Calculated properties

Compound, Space group, Case, Theory, Remark, Result, measured
B11 AgTi, P4/nmm, "palladium substitutional on silver (Pd_Ag), substituted fraction x = 1/16", PBEsol, -, ΔE_sub -0.7 eV, -
Al2CO, P-6m2, "neutral oxygen vacancy (V_O), supercell size: 32 atoms, reference: pure elements", r2SCAN+rVV10, doubtful: it includes the strain energy of another functional's geometry, defect formation enthalpy ΔH_f 6.0 eV, -
BC8 Ge(110) surface, -, "d_slab = 4.9 Å, hydrogen termination", PBE, -, calculated E_g 1.5 eV, -
Cd4P6ICl, C2, -, PET-OMAD-S (machine-learned potential), -, compression modulus 47 GPa, -
Al3B2GaN6, Cm, -, PBE, -, unit cell dimension a 11.08 Å; unit-cell edge length b 2.926 Å; c lattice constant 7.536 Å, -
CaLi2O4Si, I-42m, -, HSE06@PBE, -, "calculated direct gap E_g,dir 7.725 eV", -
TiSSe, -, sheet, optB88-vdW, doubtful, workfunction 5.5 eV, -
w-BN(10-10) surface, P6_3mc, 8.8 Å thick layer, PBEsol, -, CBM depth below vacuum 2.6 eV, "BN (cubic, F-43m): electron affinity = -0.3 eV"
NiAs-type CrTe(11-20) surface, -, 4.0 Å thick layer, PBE, -, magnetization M 2.0 μB/atom, -
AlCu2InO4(010) surface, C2/m, 4.6 Å thick layer, SevenNet-0 (machine-learned potential), -, surface energy σ 0.8 J m-2, -
Y3InN4, Pm-3m, -, r2SCAN+rVV10, -, mean atomic volume 14 Å³ per atom, -
LiCaP, P-62m, "(10-10) surface, 6.0 Å film", LDA, -, "calculated direct gap E_g,dir 0.699 eV", -
CaIr2O6Sr, Amm2, -, PBE, -, density 8.344 g/cm3; avg. NN distance r_NN 2.107 Å; unit cell dimension a 7.433 Å; unit-cell edge length b 3.243 Å; c lattice constant 10.04 Å; avg. distance from Ca to its 8 NNs 2.483 Å, -
Ga2ScAlSe6, R3, -, PBE, -, hole conductivity effective mass (directional harmonic mean) 0.859 m0, -
N6Nb5Ta, P-6, -, SCAN, doubtful: it includes the strain energy of another functional's geometry, "E_mix (ref. TaN and NbN, both P-62m) -4.984 meV/atom", -
AlGaLi2O4(010) surface, C2/m, 4.3 Å thick layer, PBEsol, -, CBM depth below vacuum 3.3 eV, -
6H-CdI2, P-3m1, "two-dimensional structure, 2 monolayers", revPBE+D3(BJ), -, valence band maximum below the vacuum level 6.3 eV, -
K2O4W, C2/m, -, PET-MAD-S 1.6 (machine-learned potential), -, mean atomic volume 18 Å³ per atom, volume = 18.36 Å³/atom (diffraction)
B20 PtAl, P213, "(001) surface, 9.7 Å film", PW91, -, calculated E_g 0.0 eV, "bulk PtAl (cubic chiral B20 (FeSi type), P213): band gap = 0 eV (metallic, no gap)"
LiSi2N3, Cmc21, -, LDA, -, unit cell dimension a 9.168 Å; unit-cell edge length b 5.250 Å; c lattice constant 4.753 Å; density 3.053 g/cm3; avg. NN distance r_NN 1.761 Å; shortest nearest-neighbor distance 1.678 Å, "a = 9.213, b = 5.298, c = 4.78 Å (293 K, powder XRD, on the paper's own axes)"
Ru2Pt2NiAl5, P4mm, -, PBEsol, -, DOS within ~0.2 eV of E_F 0.407 states/eV per atom, -
Al7AsInSb7, Cm, -, PBEsol, -, formation energy from the elements -0.1 eV/atom, -
Na4H3F, P4/mmm, "(110) surface, 9.6 Å film", PBE, -, CBM depth below vacuum 0.9 eV, -
C2Ge2Si3Ta, Pm, "neutral antisite silicon on the germanium sublattice (Si_Ge) (2-fold site), supercell size: 32 atoms, reference: pure elements", PBE, -, defect formation enthalpy ΔH_f 0.2 eV, -
PdAu, P4/nmm, -, PBE, -, mean magnitude of the group velocity on the Fermi surface 3.887 10⁵ m/s, -
HfS4Zr, C2/m, "two-dimensional structure, 2 monolayers", PBE+D3(BJ), -, "calculated direct gap E_g,dir 1.038 eV", -
CsI3(010) surface, Pnma, 17.0 Å thick layer, SCAN, -, valence band maximum below the vacuum level 5.8 eV, -
wurtzite AlN, P63mc, "(10-10) surface, 8.1 Å film", PBEsol+D3(BJ), doubtful: it includes the strain energy of another functional's geometry, surface energy σ 2.9 J m-2, -
SSeZr, P3m1, "two-dimensional structure, 4 monolayers", HSE06@PBE, doubtful, valence band maximum below the vacuum level 6.2 eV, -
CNbTa, P3m1, "scandium substitutional on niobium (Sc_Nb), substituted fraction x = 1/9", PBEsol, -, unit cell dimension a 3.107 Å; c lattice constant 4.946 Å; ⟨d⟩ from the doped site to its 3 NNs 2.253 Å; change in cell volume per atom 0.583 %, -
In2S3, -, sheet, HSE06, -, CBM depth below vacuum 5.6 eV, -
InGaSSe, Cm, "sheet, 2 layers", PBE+D3(BJ), -, avg. NN distance r_NN 2.459 Å; distance between the outermost atomic planes 13.40 Å; mean interlayer d-spacing 8.057 Å, -